Calculated properties

MgAgSb (magnesium silver antimonide) [No. 120]; r2SCAN, harmonic; r2SCAN-calculated lowest optical vibrational frequency at Γ (minus sign for imaginary modes): 16 1/cm; r2SCAN wavenumber of the highest optical mode at Γ excluding the non-analytical term: 246 1/cm; ω$_{min}$ at cell-doubling q-points (r2SCAN, negative if imaginary): 27 1/cm; max. imag. phonon freq. (r2SCAN, listed as negative, 0 if none): 0 1/cm; ω$_{max}$ (r2SCAN): 246 1/cm; mean phonon wavenumber at the r²SCAN level: 121 1/cm
Li$_5$NbO$_5$ [No. 12], element: Li; r2SCAN, harmonic; r2SCAN-calculated lowest optical vibrational frequency at Γ (minus sign for imaginary modes): 13 1/cm; r2SCAN wavenumber of the highest optical mode at Γ excluding the non-analytical term: 737 1/cm; ω$_{min}$ at cell-doubling q-points (r2SCAN, negative if imaginary): -19 1/cm; max. imag. phonon freq. (r2SCAN, listed as negative, 0 if none): -19 1/cm; ω$_{max}$ (r2SCAN): 852 1/cm
ordered MgPbAs$_{0.5}$P$_{1.5}$ [No. 5]; r2SCAN+rVV10, harmonic; r2SCAN-calculated lowest optical vibrational frequency at Γ (minus sign for imaginary modes): 55 1/cm; r2SCAN wavenumber of the highest optical mode at Γ excluding the non-analytical term: 360 1/cm; ω$_{min}$ at cell-doubling q-points (r2SCAN, negative if imaginary): 37 1/cm; ω$_{max}$ (r2SCAN): 377 1/cm; mean phonon wavenumber at the r²SCAN level: 199 1/cm; high-to-low edge ratio of the lowest-lying vibrational band gap at the r2SCAN level (1 if no gap opens): 1.02
P$_2$H [No. 12]; r2SCAN+rVV10, harmonic; r2SCAN-calculated lowest optical vibrational frequency at Γ (minus sign for imaginary modes): 84 1/cm; r2SCAN wavenumber of the highest optical mode at Γ excluding the non-analytical term: 2319 1/cm; ω$_{min}$ at cell-doubling q-points (r2SCAN, negative if imaginary): 42 1/cm; max. imag. phonon freq. (r2SCAN, listed as negative, 0 if none): 0 1/cm; ω$_{max}$ (r2SCAN): 2321 1/cm; mean phonon wavenumber at the r²SCAN level: 592 1/cm
Nb3Sb [Pm-3n]; r2SCAN, harmonic; r2SCAN-calculated lowest optical vibrational frequency at Γ (minus sign for imaginary modes): 111 1/cm; r2SCAN wavenumber of the highest optical mode at Γ excluding the non-analytical term: 241 1/cm; ω$_{min}$ at cell-doubling q-points (r2SCAN, negative if imaginary): 76 1/cm; max. imag. phonon freq. (r2SCAN, listed as negative, 0 if none): 0 1/cm; ω$_{max}$ (r2SCAN): 259 1/cm; mean phonon wavenumber at the r²SCAN level: 171 1/cm [experiment: highest zone-centre phonon 264.6 cm⁻¹ (single crystal, 33 K, Raman scattering)]
TlBaVO$_4$ [No. 62]; r2SCAN, harmonic; r2SCAN-calculated lowest optical vibrational frequency at Γ (minus sign for imaginary modes): -21 1/cm; r2SCAN wavenumber of the highest optical mode at Γ excluding the non-analytical term: 861 1/cm; ω$_{min}$ at cell-doubling q-points (r2SCAN, negative if imaginary): -9 1/cm; max. imag. phonon freq. (r2SCAN, listed as negative, 0 if none): -21 1/cm; ω$_{max}$ (r2SCAN): 879 1/cm
ZrNbSi [No. 139]; r2SCAN, harmonic; r2SCAN-calculated lowest optical vibrational frequency at Γ (minus sign for imaginary modes): 139 1/cm; r2SCAN wavenumber of the highest optical mode at Γ excluding the non-analytical term: 349 1/cm; ω$_{min}$ at cell-doubling q-points (r2SCAN, negative if imaginary): 49 1/cm; max. imag. phonon freq. (r2SCAN, listed as negative, 0 if none): 0 1/cm; ω$_{max}$ (r2SCAN): 363 1/cm; mean phonon wavenumber at the r²SCAN level: 227 1/cm
Ag2HgSiSe4 [I-42m]; r2SCAN, harmonic; r2SCAN-calculated lowest optical vibrational frequency at Γ (minus sign for imaginary modes): 16 1/cm; r2SCAN wavenumber of the highest optical mode at Γ excluding the non-analytical term: 404 1/cm; ω$_{min}$ at cell-doubling q-points (r2SCAN, negative if imaginary): 9 1/cm; max. imag. phonon freq. (r2SCAN, listed as negative, 0 if none): 0 1/cm; ω$_{max}$ (r2SCAN): 419 1/cm; mean phonon wavenumber at the r²SCAN level: 141 1/cm